{"compound": "InB3N4", "space_group": "P-43m, No. 215", "method": "GFN1-xTB (tight binding)", "C44 [GPa]": 142.6, "ν_VRH": 0.287, "empirical Vickers hardness estimate [GPa]": 18.66, "v_L (polycrystal) [km s⁻¹]": 8.971, "v_t (polycrystal) [km s⁻¹]": 4.902, "θ_D^el [K]": 807.0}
{"compound": "MoPtSe4", "space_group": "P2/m, No. 10", "method": "rVV10", "remark": "not the ground state", "net spin moment [Bohr magnetons per atom]": 0.07}
{"compound": "tetragonal PbTiO3", "experimental value": "highest zone-centre phonon 626.8 cm⁻¹ (tetragonal perovskite, ceramic, 300 K, unpolarised Raman)", "method": "DFT (PBEsol)", "remark": "without LO-TO splitting", "ω_max(Γ) [cm-1]": 652}
{"compound": "Cr3Si-type Ti3Pt", "method": "DFT (r2SCAN)", "density of states N(E) averaged over approximately E_F ± 0.2 eV [states/eV per atom]": 1.151}
{"compound": "CaCd2P2", "space_group": "P-3m1", "system": "-2% biaxial strain in the (0001) plane", "method": "PBE+D3", "orientationally averaged effective hole mass (harmonic average) [m₀]": 0.191}
{"compound": "WTiO4", "space_group": "Cmmm", "system": "+1.5% biaxial strain in the (001) plane", "method": "DFT (PBE)", "density of states N(E) averaged over approximately E_F ± 0.2 eV [states/eV per atom]": 0.629, "strain energy [meV per atom]": 6.035, "mean in-plane stress (negative in compression) [GPa]": 5.883}
{"compound": "HgCl", "space_group": "I4/mmm", "system": "-2% biaxial strain in the (100) plane", "experimental value": "unstrained HgCl (I4/mmm): volume 27.35 Å³/atom (diffraction)", "method": "DFT (LDA)", "volume per atom [Å3/atom]": 24.9}
{"compound": "Ca4Ni9O17", "space_group": "C2", "method": "PBE+U", "ΔH_f [eV/atom]": -1.60}
{"compound": "bcc Fe", "space_group": "Im-3m", "system": "at 8 GPa", "experimental value": "Fe (bcc, Im-3m) at ambient pressure: saturation moment per atom 2.2 μB (0 K)", "method": "DFT (PBEsol)", "net spin moment [Bohr magnetons per atom]": 2.15}
{"compound": "Fe2CoNiB2", "space_group": "Pma2, No. 28", "system": "biaxial ε_∥ = +1%, (001) plane", "method": "DFT (PBEsol)", "volume per atom [Å3/atom]": 8.6}
{"compound": "NaCuS", "space_group": "P4/nmm, No. 129", "system": "biaxial ε_∥ = +2%, (001) plane", "method": "DFT (r2SCAN)", "orientationally averaged effective hole mass (harmonic average) [m₀]": 0.550, "strain energy [meV per atom]": 3.684, "mean in-plane stress (negative in compression) [GPa]": 1.779}
{"compound": "ZnSiO3", "space_group": "Pnma", "method": "DFT (PBEsol)", "orientationally averaged effective hole mass (harmonic average) [m₀]": 1.971, "Voigt–Reuss–Hill shear modulus [GPa]": 147.0, "Hill-averaged Young's modulus [GPa]": 372.0, "relative energy vs. the Cm polymorph [meV per atom]": -99.33, "ν_VRH": 0.265}
{"compound": "PtCu", "space_group": "P4/mmm, No. 123", "method": "DFT (PBEsol)", "ΔH_f [eV/atom]": -0.11}
{"compound": "Ba2HgFeS4", "space_group": "P4/mmm, No. 123", "system": "biaxial ε_∥ = -1%, (110) plane", "method": "HSEsol", "highest spin moment of any atom [Bohr magnetons]": 3.263}
{"compound": "ZrS2", "space_group": "I4_1/amd, No. 141", "experimental value": "ZrS2 (hexagonal, P-3m1): formation enthalpy -577.4 kJ/mol (298 K)", "method": "DFT (LDA)", "ΔH_f [eV/atom]": -1.65}
{"compound": "HfTiSe2Te2", "system": "sheet, +0.5% uniaxial strain along a shortest lattice vector", "method": "DFT (PBE)", "remark": "doubtful", "density of states N(E) averaged over approximately E_F ± 0.2 eV [states/eV per atom]": 0.280}
{"compound": "layered perovskite Sr2RuO4", "system": "biaxial ε_∥ = -2.25%, (001) plane", "experimental value": "unstrained Sr2RuO4 (I4/mmm): a = 3.887, c = 12.747 Å (diffraction); unstrained Sr2RuO4 (K2NiF4 type, I4/mmm): density 5.911 g/cm³", "method": "DFT (PBEsol)", "cell length a [Å]": 3.747, "cell length c [Å]": 12.88, "crystallographic density D_x [g/cm3]": 6.251, "average nearest-neighbor distance [Å]": 2.097, "d_min(Ru–first shell) [Å]": 1.873, "first-shell Ru bond distance (max.) [Å]": 2.086}
{"compound": "CaCu5-type LaNi5", "space_group": "P6/mmm, No. 191", "system": "biaxial ε_∥ = +3%, (11-20) plane", "method": "vdW-DF-C09", "remark": "doubtful: the smearing may have much effect on the result", "spin polarization near E_F [%]": -18.01, "highest spin moment of any atom [Bohr magnetons]": 0.233}
{"compound": "LiCuMn4S8", "space_group": "F-43m, No. 216", "method": "DFT (PBE)", "crystallographic density D_x [g/cm3]": 3.870, "average nearest-neighbor distance [Å]": 2.311, "cell length a [Å]": 9.790, "average distance from the Mn site to its 6 nearest neighbors [Å]": 2.347}
{"compound": "In6AsSb5", "space_group": "P3m1, No. 156", "system": "biaxial ε_∥ = +2%, (0001) plane", "method": "DFT (r2SCAN)", "strain energy [meV per atom]": 7.472, "mean in-plane stress (negative in compression) [GPa]": 1.709}
{"compound": "WMoSe4", "space_group": "P-6m2, No. 187", "system": "fixed WMoS4 cell", "experimental value": "Mo0.5W0.5Se2 (monolayer, P63/mmc): optical gap 1.57 eV (monolayer, 300 K, photoluminescence)", "method": "HSE06@PBE", "calculated energy gap [eV]": 0.96}
{"compound": "Ag2Co3", "space_group": "R-3m, No. 166", "system": "fixed Ag2Cu3 cell", "method": "DFT (PBEsol)", "average nearest-neighbor distance [Å]": 2.538, "average distance from the Co site to its 12 nearest neighbors [Å]": 2.623}
{"compound": "Fe3Ga", "space_group": "Fm-3m, No. 225", "system": "fixed Fe3Si cell", "experimental value": "unstrained Fe3Ga (Fm-3m): ordered moment 2.5 μB (for Fe)", "method": "DFT (PBEsol)", "density of states N(E) averaged over approximately E_F ± 0.2 eV [states/eV per atom]": 0.850, "mean Fermi speed [10⁵ m/s]": 2.339, "spin polarization near E_F [%]": -14.72, "highest spin moment of any atom [Bohr magnetons]": 2.260}
{"compound": "cementite-type Fe3B", "method": "SevenNet-0 (machine-learned potential)", "volume per atom [Å3/atom]": 9.8}
{"compound": "Zr2TaNbS4Se4", "system": "2D form", "method": "rSCAN", "remark": "doubtful", "density of states N(E) averaged over approximately E_F ± 0.2 eV [states/eV per atom]": 0.467}
{"compound": "FePtCoNi", "space_group": "Pmmm, No. 47", "method": "SevenNet-0 (machine-learned potential)", "remark": "without LO-TO splitting", "ω_max(Γ) [cm-1]": 196}
{"compound": "K2NiF4-type La2CoO4", "system": "ferromagnetic", "method": "DFT (PBE)", "cell length a [Å]": 3.824, "cell length c [Å]": 12.83, "crystallographic density D_x [g/cm3]": 7.090, "average nearest-neighbor distance [Å]": 2.150}
{"compound": "full-Heusler Co2ZrGa", "method": "DFT (PBEsol)", "density of states N(E) averaged over approximately E_F ± 0.2 eV [states/eV per atom]": 0.476, "mean Fermi speed [10⁵ m/s]": 2.962, "spin polarization near E_F [%]": 60.95, "Voigt–Reuss–Hill shear modulus [GPa]": 76.93, "Hill-averaged Young's modulus [GPa]": 202.5, "C11 [GPa]": 263.2}
{"compound": "RuIrGeSi", "space_group": "P4mm, No. 99", "system": "+1% equibiaxial strain in (001), other strain components zero", "method": "DFT (PBEsol)", "calculated energy gap [eV]": 0.00}
{"compound": "ZrSiSe", "space_group": "P4/nmm, No. 129", "method": "MACE-MPA-0+D3(BJ) (machine-learned potential)", "Voigt–Reuss–Hill shear modulus [GPa]": 99.65, "Hill-averaged Young's modulus [GPa]": 238.0, "C11 [GPa]": 280.3, "C12 [GPa]": 94.68, "C13 [GPa]": 65.99, "C33 [GPa]": 185.6}
{"compound": "cubic CaTiO3", "system": "biaxial ε_∥ = +2%, (001) plane", "experimental value": "unstrained CaTiO3 (orthorhombic perovskite, Pnma): band gap 3.46 eV", "method": "HSEsol", "calculated energy gap [eV]": 3.18}
{"compound": "ZrGe", "space_group": "Cmcm, No. 63", "method": "PET-OMat-S (machine-learned potential)", "volume per atom [Å3/atom]": 21.6}